LDA predicts that ordered Sn0.5Ge1.5C [Cm, #8] has a volume of 15.7 Å³/atom.
GAM predicts that N4TaTiZr2 [Pmm2, #25] has a volume of 11.2 Å³/atom.
HSE06 gives F6LiSrZn [P312, #149] (biaxially strained by -0.75% in the (0001) plane) a volume of 13.5 Å³/atom.
SOGGA predicts that AsB2Sb [R3m, #160] (-1.5% uniaxial deformation along [1-100]) has a volume of 15.5 Å³/atom.
PBEsol predicts that Ir3Ni2RuSc6 [C2/m, #12] (remark: doubtful: it relaxed to a cell whose proportions differ from the given one's by over 8%) has a volume of 15.9 Å³/atom.
vdW-DF3-opt1 gives niobium metal [R-3m, #166] a volume of 17.6 Å³/atom. Measurements on Nb (Im-3m) find a volume of 18.07 Å³/atom (diffraction).
AM05 gives Ag2HgO4Si [I-42m, #121] a volume of 14.4 Å³/atom.
rVV10 predicts that Hf5S2Se6Te2 [P3m1, #156] has a volume of 26.2 Å³/atom.
LDA gives zinc telluride (biaxially strained by +0.75% in the (111) plane) a volume of 27.0 Å³/atom. In experiments on unstrained ZnTe (F-43m), the volume is 28.22 Å³/atom (diffraction).
HSEsol+SOC predicts that GaRhSc [P-6m2, #187] has a volume of 16.2 Å³/atom.
PBEsol predicts that β-NaFeO2-type magnesium silicon nitride (-1.2% uniaxial deformation along [100]) has a volume of 10.6 Å³/atom.
r2SCAN gives K2LiScI2Br4 [I4/m] a volume of 32.2 Å³/atom.
PBEsol gives LaYBi2 [R-3m] (-1% biaxial strain in the (10-10) plane) a volume of 32.4 Å³/atom.
r2SCAN predicts that C4Nb2TaV [R-3m, #166] has a volume of 10.7 Å³/atom.
r²SCANh predicts that HgSSeZn [Cc, #9] has a volume of 24.0 Å³/atom.
OFR2 gives NbRu5 [P-62m, #189] a volume of 14.1 Å³/atom.
MS0 gives BN4PSi [R3, #146] a volume of 11.7 Å³/atom.
PET-OMAD-S (machine-learned potential) predicts that rhodium aluminide [R-3m, #166] has a volume of 13.1 Å³/atom.
BLYP gives CoNb2 [I4/mcm, #140] a volume of 16.2 Å³/atom.
r2SCAN predicts that Cd6STe5 [C222, #21] has a volume of 33.4 Å³/atom.
PBEsol gives BaLu2O4 [Cmcm, #63] a volume of 14.7 Å³/atom.
HSE12 predicts that CGeSi3Sn5 [Cm, #8] (biaxially strained by -4.5% in the (001) plane) has a volume of 23.2 Å³/atom.
HSE12s gives Ag2BaMg2 [I4/mmm, #139] a volume of 27.6 Å³/atom.
PET-OMAD-S (machine-learned potential) gives InGaAlBSb4 [I-4] a volume of 26.9 Å³/atom.
MACE-MPA-0 (machine-learned potential) predicts that Ba3OS2 [P-3m1, #164] has a volume of 29.5 Å³/atom.
optPBE-vdW predicts that Ga2GeTe [I-42d] has a volume of 28.1 Å³/atom.
PBEsol gives O5Os2 [C2/m, #12] a volume of 12.9 Å³/atom.
r2SCAN gives Co4PtSc5 [P4/mmm, #123] a volume of 16.0 Å³/atom.
LDA predicts that AgAl2C2Cl8CuO2 [P1, #1] has a volume of 21.7 Å³/atom.
HSE03+SOC predicts that Ag2Mo2RhRu3 [Amm2, #38] has a volume of 14.7 Å³/atom.
SG4 gives CGe3Si2 [P3m1, #156] (biaxially strained by +1.6% in the (11-20) plane) a volume of 18.3 Å³/atom.
PET-MAD-S 1.6 (machine-learned potential) gives Hf6ZrTiPd4 [I4mm] a volume of 19.0 Å³/atom.